DFT results

crystal, symmetry, case, lab value, functional, theoretical Eg [eV]
cubic Zn₄B₆O₁₃, I-43m, -, "band gap = 5.82 eV (powder, absorption spectroscopy)", hybrid DFT (HSE06), 5.4
orthorhombic MgB₄O₇, Ama2, -, -, r2SCAN+rVV10, 7.9
RbBH4, P42/nmc, -, -, hybrid DFT (HSE06), 7.3
tetragonal Ba₂MnTaO₆, I4/mmm, -, -, hybrid DFT (HSE06), 2.7
cubic Au₄ZnGa₇, P-43m, -, -, DFT (r2SCAN), 0.0
cubic ScNi, Pm-3m, -, -, DFT (r2SCAN), 0.0
monoclinic Ti₂RuO₇, P2₁/c, -, -, r2SCAN+rVV10, 0.2
ThTe, Fm-3m, -, -, hybrid DFT (HSE06), 0.0
triclinic Sc₂Ge₂TeF₁₃, P-1, start: HSE06, -, GW (G0W0 from HSE06), 4.4
K6Sr2Ti3Ru4TeO24, R-3m, -, -, hybrid DFT (HSE06), 0.5
triclinic (NH₄)₂Rb₃Al₄TaF₂₂, P1, -, -, GW (G0W0 from r2SCAN), 8.1
monoclinic Li₄SeO₅, C2/c, -, -, hybrid DFT (HSE06), 4.8